Calculated properties

* Li₃Co₅Fe₂Se₁₀ (P4̄m2): r2SCAN total magnetic moment per atom 0.00 μB per atom
* FeCoB (P4/mbm): r2SCAN total magnetic moment per atom 1.24 μB per atom
* L21 TiMnCo₂: r2SCAN total magnetic moment per atom 1.25 μB per atom
* BaSr₂AlO₄F (I4/mcm): r2SCAN in-plane strain for the best match to the Si(001) substrate without symmetry breaking 11.6 %, minimal coincident interface area (MCIA) with Si(001) at 2% tolerance 163 Å², lattice mismatch strain with Si(001) for the best simple match that retains symmetry 11.6 %, misfit strain for the best simple lattice match to Si(001) 11.6 %
* HfIrSi (P6̄2m): r2SCAN crystal density 14.12 g cm⁻³, cohesive energy of the solid 7.18 eV atom⁻¹, DOS at EF 0.416 per eV per atom
* CuCo₃SnSe₅ (P4̄m2): r2SCAN atomic volume 23.0 Å3/atom
* V₂SiO₄ (Fd3̄m): r2SCAN crystal density 4.66 g cm⁻³, E_compound − E_competing phases -16 meV/atom, cohesive energy of the solid 6.25 eV atom⁻¹
* CuNi₃O₄ (P4/mmm): r2SCAN largest atom-resolved magnetic moment 1.57 μB, magnetization 0.00 T, absolute spin polarisation at the Fermi level 0.0 %, energy advantage of parallel spin alignment over the best alternative arrangement -111.7 meV per magnetic atom
* ordered MnAs₀.₅P₀.₅ (P6̄m2): r2SCAN E_form -0.48 eV atom⁻¹
* Sr₂ZnO₃ (P4₂/mcm): r2SCAN E_form -2.19 eV atom⁻¹
* Ca₄Mn₄Si₃C (P4mm): r2SCAN atomic volume 19.4 Å3/atom
* MnSbO (P4/nmm): r2SCAN+rVV10 total magnetic moment per atom 0.00 μB per atom
* ZnPt(CN)₄ (P4₂/mcm): HSE06 computed band-gap energy 5.52 eV
* SrCoO₂ (P4/nmm): r2SCAN in-plane strain for the best match to the Ni(001) substrate without symmetry breaking 6.1 %, minimal coincident interface area (MCIA) with Ni(001) at 2% tolerance 54 Å², lattice mismatch strain with Ni(001) for the best simple match that retains symmetry 6.1 %, misfit strain for the best simple lattice match to Ni(001) 6.1 %
* calcite-type AlBO₃ (R3̄c): r2SCAN crystal density 3.60 g cm⁻³, E_compound − E_competing phases 1 meV/atom, cohesive energy of the solid 6.62 eV atom⁻¹
* RbCaAs (P4/nmm): r2SCAN total magnetic moment per atom 0.00 μB per atom
* CrVO₃ (P6₃/mmc): PBEsol, harmonic minimum PBEsol ω_opt at Γ (< 0 if imaginary) 101 1/cm, ω_max(Γ) (PBEsol, no NAC) 669 1/cm, lowest cell-doubling zone-boundary phonon frequency from PBEsol (imaginary frequencies given as negative) 58 1/cm, PBEsol frequency of the most unstable phonon mode (negative, or 0 if no mode is unstable) -77 1/cm, ω_max (PBEsol phonons) 733 1/cm
* LaCoO₂F (P4/mmm): r2SCAN E_form -2.65 eV atom⁻¹
* alpha-Mn₃O₄: r2SCAN+U atomic volume 11.3 Å3/atom; vs expt.: volume = 11.22 Å³/atom (diffraction)
* Mn₂BiP (P6₃/mmc): r2SCAN total magnetic moment per atom 0.00 μB per atom
* Sr2B2O5 (P4/nbm): r2SCAN crystal density 4.28 g cm⁻³, cohesive energy of the solid 6.30 eV atom⁻¹
* Ba₂SrAlO₄F (P4/nmm): HSE06 computed band-gap energy 4.10 eV
* BaYMgO₂(BO₃) (P4bm): r2SCAN E_form -3.19 eV atom⁻¹
* Be₄Co₃S₇ (I4̄m2): r2SCAN E_form -0.89 eV atom⁻¹
* BaFeON (P2₁): r2SCAN E_form -1.38 eV atom⁻¹
* Li2HfO3 (C2/m): r2SCAN gravimetric capacity from lithium released in the initial oxidation step 223 mAh/g, Li capacity of the first reduction step 61 mAh/g
* LaMn₂Si₂ (I4/mmm): PBE atomic volume 17.1 Å3/atom; vs expt.: volume = 18.03 Å³/atom (diffraction)
* Sc₂CBr (P6₃/mmc): r2SCAN E_form -1.19 eV atom⁻¹
* Mn₂PtTe (Cmme): r2SCAN atomic volume 22.3 Å3/atom
* Co5Si2 (C2/m): r2SCAN minimal coincident interface area (MCIA) with Si(111) at 2% tolerance 116 Å², misfit strain for the best simple lattice match to Si(111) 8.7 %
* cubic perovskite BaFeO₃: r2SCAN absolute spin polarisation at the Fermi level 98 %
* SrMnO3 (Pm-3m): r2SCAN+rVV10 lattice mismatch strain with Fe(001) for the best simple match that retains symmetry 6.9 %